Ca2BeN2 (I4/mmm) by HSE06 → theoretical smallest direct gap 2.099 eV
Ba4RhAsBrCl (P2/m, monoclinic), -1% uniaxial strain parallel to [010] by PBEsol0 → theoretical smallest direct gap 2.057 eV
NaGeSb (P63mc, hexagonal), (0001) in-plane biaxial strain of +2%, no out-of-plane cell relaxation by evGW0@r2SCAN → theoretical smallest direct gap 0.592 eV
zinc-blende Si0.5Ge0.5 (F-43m, cubic), +0.75% uniaxial strain parallel to [110] by HLE17 → theoretical smallest direct gap 1.513 eV
LuSnSbTe4 (R3m, rhombohedral) by HSE06 → theoretical smallest direct gap 0.768 eV, m_h* (harmonic average over directions) 0.367 mₑ
RbLiTa2O6 (Pmm2), on the lattice of KLiTa2O6 by HSE06 → theoretical smallest direct gap 3.812 eV
chalcopyrite MgSiP2 (I-42d, tetragonal) by LDA → theoretical smallest direct gap 1.215 eV; vs expt.: band gap 2.34 eV (chalcopyrite, UV-vis-NIR transmittance)
ZrOsIrAl (F-43m) by WC → theoretical smallest direct gap 0.388 eV
alpha-Ge3N4, +2.4% uniaxial strain parallel to [11-20] by PBEsol0 → theoretical smallest direct gap 4.341 eV
Hf2PtSe3STe2 (Cm, monoclinic), (001) in-plane biaxial strain of +3%, no out-of-plane cell relaxation by OFR2 → theoretical smallest direct gap 0.789 eV
SnZn4Se5 (I-4, tetragonal) by LMBJ → theoretical smallest direct gap 2.208 eV
Ba3SrZn2P2Sb2 (Pm), on the lattice of Ba3SrZn2As2Sb2 by HSE12s → theoretical smallest direct gap 1.138 eV
SiO2 (I-4, tetragonal) by HSEsol → theoretical smallest direct gap 7.503 eV; vs expt.: SiO2 (P42/mnm): optical gap 8.75 eV (single crystal, 290 K, optical absorption threshold)
PbSnO3 (R-3), at 9 GPa by HSE06 → theoretical smallest direct gap 3.807 eV; vs expt.: PbSnO3 (Fd-3m) at ambient pressure: band gap 2.8 eV (powder, UV-vis diffuse reflectance)
KLuSe2 (P-3m1), +2% biaxial strain in the (10-10) plane, other dimensions held by HSE06 → theoretical smallest direct gap 3.274 eV
HgPb2Br4 (C2/m) by LDA → theoretical smallest direct gap 1.358 eV
ZrS2 (C2/m, monoclinic) by GW (G0W0@r2SCAN) → theoretical smallest direct gap 2.000 eV
AgSbS (Pnma, orthorhombic) by LAK → theoretical smallest direct gap 0.566 eV
hexagonal La2O3 (P-3m1, trigonal), -1.5% uniaxial strain parallel to [1-100] by HSE06 → theoretical smallest direct gap 5.406 eV, strain energy 1.024 meV per atom, uniaxial stress (tension positive) -1.321 GPa; vs expt.: La2O3 (C-form, Ia-3): optical gap 5.6 eV (film, onset of strong absorption, UV absorption edge)
ordered Sr0.5Ca0.5TiN2 (P4mm, tetragonal) by HSE06 → theoretical smallest direct gap 1.904 eV
trigonal Se (P3121, trigonal), +1.5% strain along the [1-100] axis, no transverse cell relaxation by HSE06+D3 → theoretical smallest direct gap 2.447 eV; vs expt.: unstrained Se (P3221): smallest direct gap 1.95 eV (at an unstated temperature)
ordered Cd0.4Zn0.6S0.2Se0.8 (R3m, rhombohedral) by LDA → theoretical smallest direct gap 0.545 eV
LaHBrI (R3m, rhombohedral), at p = 1 GPa by r2SCAN0 → theoretical smallest direct gap 5.428 eV
Ba2SrPbSe4 (P2/m, monoclinic) by RS-DDH+SOC → theoretical smallest direct gap 2.787 eV